Simulation summary

crystal; space group; case; method; remark; result; experiment
LaIr2Zn2; I4/mmm; +5.4% shear, axes [100] and [001]; DFT (r2SCAN); -; calculated E_gap 0.00 eV; -
URhAl; P-62m; -; DFT-PBEsol; -; "N(E) within ~0.2 eV of E_F 1.686 states/eV per atom; spin polarisation in the vicinity of the Fermi level 50.25 %; max. atomic spin moment m_s 1.552 μB"; ordered moment = 0.94 μB (ZrNiAl type, for U, polarized neutron diffraction)
HfNbF6; P4/mmm; P4/mmm chemical order, 67% hetero-pairs; AM05; -; "N(E) within ~0.4 eV of E_F 0.664 states/eV per atom; energy relative to the ordered Fm-3m structure -4.004 meV per atom"; -
Pt3B2; Imma; -; DFT (r2SCAN); -; N(E) within ~0.2 eV of E_F 0.358 states/eV per atom; -
Pb3O4; Pbam; -0.5% [100] uniaxial strain; hybrid DFT (HSE06); -; cell volume per atom 17.4 Å3/atom; unstrained Pb3O4 (P42/mbc): volume = 18.20 Å³/atom (293 K, diffraction)
Hf2ZrV3N6; P-62m; -; MS-B86bl; -; formation energy -1.03 eV atom⁻¹; -
CoRuAgCu; Pmm2; -; DFT-PBEsol; -; calculated E_gap 0.00 eV; -
VAu2; Immm; -; hybrid DFT (HSE06); "not the ground state; doubtful: it relaxed to a cell whose proportions differ from the given one's by over 8%"; cell volume per atom 17.2 Å3/atom; VAu2 (Cmcm): volume = 15.93 Å³/atom (diffraction)
V8Au; I4/mmm; -; PET-MAD-S 1.6 (machine-learned potential); -; formation energy -0.07 eV atom⁻¹; -
In2GaAlSb2As2; Cm; +1.6% strain along the [001] axis, no transverse cell relaxation; DFT (r2SCAN); -; calculated E_gap 0.20 eV; -
AgCuSeO4; I-4; -; rVV10; -; lowest optical phonon frequency at Γ (imaginary shown as negative) 52.42 cm^-1; -
C4H12Br2CuN20; P4nc; at the lattice parameters of C4H12Cl2CuN20; r2SCAN-L; -; max. atomic spin moment m_s 0.637 μB; -
In5GaP3Sb3; P3m1; +1.2% [0001] uniaxial strain; DFT (r2SCAN); -; "energy relative to the unstrained structure 1.263 meV per atom; tension-positive uniaxial stress 1.159 GPa"; -
SnS2; R-3m; +1.5% (10-10) biaxial strain; rev-vdW-DF2; doubtful; harmonic average of the effective mass of holes over crystal directions 1.159 m_0; -
Ti; P6/mmm; +0.5% [0001] uniaxial strain; HSE12s; -; "⟨v_F⟩ 2.111 10⁵ m/s; energy relative to the unstrained structure 0.455 meV per atom; tension-positive uniaxial stress 1.582 GPa"; -
TaV2Ni6Zn3; Cmmm; -; DFT (r2SCAN); -; calculated E_gap 0.00 eV; -
In5BAs6; Pm; -1% (001) biaxial strain; DFT (r2SCAN); -; "optical reflectance for 589 nm light 37.20 %; refractive index at a wavelength of 589 nm 3.820; imaginary refractive index (589 nm) 1.048; refractive index at a wavelength of 193 nm 1.285; imaginary refractive index (193 nm) 2.505"; -
Nb3NiO8; Cm; -; DFT-PBEsol; -; magnetic moment 0.16 μB per atom; -
CdZn2O3; I-4m2; -; AM05; -; cell volume per atom 13.2 Å3/atom; -
L10 NbIr; -; -; mBEEF; -; "N(E) within ~0.2 eV of E_F 0.746 states/eV per atom; ⟨v_F⟩ 6.572 10⁵ m/s"; -
1T''-VTe2; C2/m; +5.4% shear, axes [100] and [010]; v2-sregTM; -; N(E) within ~0.2 eV of E_F 0.537 states/eV per atom; -
hexagonal SrNiO3; P6_3/mmc; -; DFT (r2SCAN); -; average electron effective mass 1.37 m_0; -
Cu2NCl; P-6m2; -; DFT-PBEsol; -; calculated E_gap 0.00 eV; -
FeCu2Ga; P4/mmm; -; DFT-PBEsol; -; "ρ 8.922 g/cm^3; mean nearest-neighbour distance 2.503 angstrom; lattice parameter along the a axis 3.540 angstrom; c-axis length 3.751 angstrom; mean distance d_avg of the 12 nearest atoms from the Cu site 2.554 angstrom"; -
Mg2NF; I4_1/amd; -; DFT (r2SCAN); -; "lattice parameter along the a axis 4.161 angstrom; c-axis length 10.04 angstrom; ρ 3.118 g/cm^3; mean nearest-neighbour distance 2.114 angstrom"; a = 4.186, c = 10.042 Å (diffraction), density = 3.07 g/cm³ (tetragonal, X-ray density, powder X-ray diffraction)
SrIrIn; Pnma; -; DFT-PBEsol; -; cell volume per atom 23.1 Å3/atom; -
cubic GeTe; Fm-3m; -; DFT (LDA); -; "onset of the high-absorption region (α ≥ 10/μm) 0.501 eV; optical reflectance for 589 nm light 80.89 %; refractive index at a wavelength of 589 nm 2.785; imaginary refractive index (589 nm) 6.631; refractive index at a wavelength of 193 nm 1.734; imaginary refractive index (193 nm) 2.317"; GeTe (distorted rock-salt, R3m): refractive index = 6 (electronic part, low-frequency (long-wavelength) limit)
CsNaInBi; R3m; -; r2SCAN+D4; -; cell volume per atom 41.5 Å3/atom; -
Ta4Ir5Sb5; I-4; -; hybrid DFT (HSE06); -; calculated E_gap 1.59 eV; -
MgYAg2; P4/mmm; -; r2SCAN+SOC; -; "N(E) within ~0.2 eV of E_F 0.537 states/eV per atom; ⟨v_F⟩ 6.228 10⁵ m/s"; -
InAsSSe2; P3m1; -; r2SCAN+rVV10; -; average electron effective mass 0.21 m_0; -
Zr2N2Te; Immm; -; PET-OMat-S (machine-learned potential); without LO-TO splitting; ω_max(Γ) 593 cm^-1; -